PBEsol gives Ga1 In2 P3 [Imm2, #44] a theoretical direct band gap of 0.810 eV.

HSE06@PBE gives the (100) face of ordered Si$_{0.5}$Ge$_{0.5}$ [Pmma, #51] (H-terminated 5.9 Å slab) a theoretical direct band gap of 2.189 eV.

PBE0@PBE gives w-BN a theoretical direct band gap of 10.63 eV. In experiments on BN (hexagonal (layered), P63/mmc), the smallest direct gap is 6.42 eV (film, 300 K, photocurrent excitation spectroscopy).

HSE06@PBE gives an ultrathin sheet of alpha-MoTe$_2$ (3-layer stack) a theoretical direct band gap of 1.439 eV. As measured, bulk MoTe2 (P63/mmc) has a smallest direct gap of 1.06 eV (spectroscopic ellipsometry).

HSE06 gives the (010) face of Ge1 Sc2 Se2 Te2 [Imm2, #44] (8.7 Å thick film) a theoretical direct band gap of 1.534 eV.

PBE predicts that the (11$\bar{2}$0) face of wurtzite ZnS (7.7 Å thick film) has a theoretical direct band gap of 2.644 eV. When bulk ZnS (2H, P63mc) is measured, the band gap is 3.91 eV (2 K, gap at Gamma).

PBEsol+D3 gives a sheet of In3Se2S [Cm] (1 layer) a theoretical direct band gap of 1.728 eV.

HSE06 predicts that the (010) face of ordered Mg$_{0.75}$Zn$_{0.25}$O [C2/m, #12] (6.0 Å thick film) has a theoretical direct band gap of 3.000 eV.

HSE06@PBE gives the (100) face of ordered Ga$_{0.5}$Al$_{0.5}$N [Pmn2$_1$, #31] (6.3 Å thick film) a theoretical direct band gap of 3.441 eV.

PBEsol predicts that the (11-20) surface of HgCdSTe [R3m] (4.4 Å film) has a theoretical direct band gap of 1.995 eV.

HSE06@PBE gives an ultrathin sheet of Bi1 Sb1 Te3 [P2$_1$/m, #11] (1L) a theoretical direct band gap of 1.429 eV.

PBE0@PBE predicts that the (10$\bar{1}$0) face of F6 Rb2 Sn1 [P$\bar{3}$m1, #164] (21.4 Å thick film) has a theoretical direct band gap of 8.235 eV.

PBEsol predicts that the (010) face of ordered SrHf$_{0.5}$Zr$_{0.5}$N$_2$ [C2/m, #12] (5.0 Å thick film) has a theoretical direct band gap of 0.178 eV.

RPBE predicts that the (100) face of Cd1 K1 Sb1 [P4/nmm, #129] (9.6 Å thick film) has a theoretical direct band gap of 0.524 eV.

HSE06@PBE gives the (010) face of Cd3 S1 Se1 Te1 [Cm, #8] (6.5 Å thick film) a theoretical direct band gap of 2.366 eV.

r2SCAN predicts that As1 Cl1 Fe1 [Pmn2$_1$, #31] has a theoretical direct band gap of 0.901 eV.